formula, symmetry, system, theory, remark, result, lab value
rhombohedral Li2AuAgCd4, R3m, -, PET-OMAD-S (machine-learned potential), -, arithmetic mean of the Voigt and Reuss shear moduli 16.18 GPa; Hill-averaged Young's modulus 44.72 GPa; elastic constant C11 114.7 GPa; elastic constant C12 47.38 GPa; elastic constant C13 28.56 GPa; elastic constant C33 129.1 GPa, -
1T-niobium diselenide, -, (0001) in-plane biaxial strain of -2%, PBE+D3(BJ), -, V/N 20 Å³ per atom, unstrained NbSe2 (P-6m2): volume 21.56 Å³/atom (diffraction)
tetragonal Ca3AlN3, P4/mmm, -, GGA-PBEsol, -, V/N 16 Å³ per atom, -
cubic CaY, Pm-3m, uniaxial strain ∥ [110]: -2%, GGA-PBE, -, calculated energy band gap 0.0 eV, -
orthorhombic zirconium silicate, Cmmm, -, GGA-PBE, -, a 6.414 Å; b 6.613 Å; c-axis length 2.983 Å; mass per unit volume 4.812 g/cm3; mean nearest-neighbour distance 1.867 Å, "ZrSiO4 (zircon, I41/amd): density 4.669 g/cm³ (at STP)"
cubic gallium antimonide, -, -, GGA-PBEsol, -, V/N 29 Å³ per atom, -
monoclinic MnFe2Ni3, P2/m, (001) in-plane biaxial strain of +2%, MACE-MPA-0 (machine-learned potential), -, strain energy 9.492 meV atom⁻¹; average of the two in-plane principal stresses (tension taken as positive) 6.275 GPa, -
CsCl-type LiHg, Pm-3m, -, GGA-PBE, -, K0 33 GPa, -
α-HFeO2, -, (010) in-plane biaxial strain of +2%, PBEsol+U, doubtful, effective mass of electrons 2.91 m_e, -
tetragonal niobium(V) oxide, I4/mmm, -, GGA-PBE, -, V/N 19 Å³ per atom, Nb2O5 (C2/c): volume 11.91 Å³/atom (diffraction)
rhombohedral ordered Ge0.25Si0.75, R3m, at p = 4 GPa, GGA-PBEsol, without LO-TO splitting, maximum zone-center phonon frequency (no LO-TO splitting) 514 cm-1, "Ge0.25Si0.75 (diamond-type random alloy, Fd-3m): highest zone-centre phonon 502 cm⁻¹ (film, 300 K, Raman scattering)"
face-centered cubic platinum, -, -, LAK, -, K0 208 GPa, bulk modulus 278.3 GPa (300 K)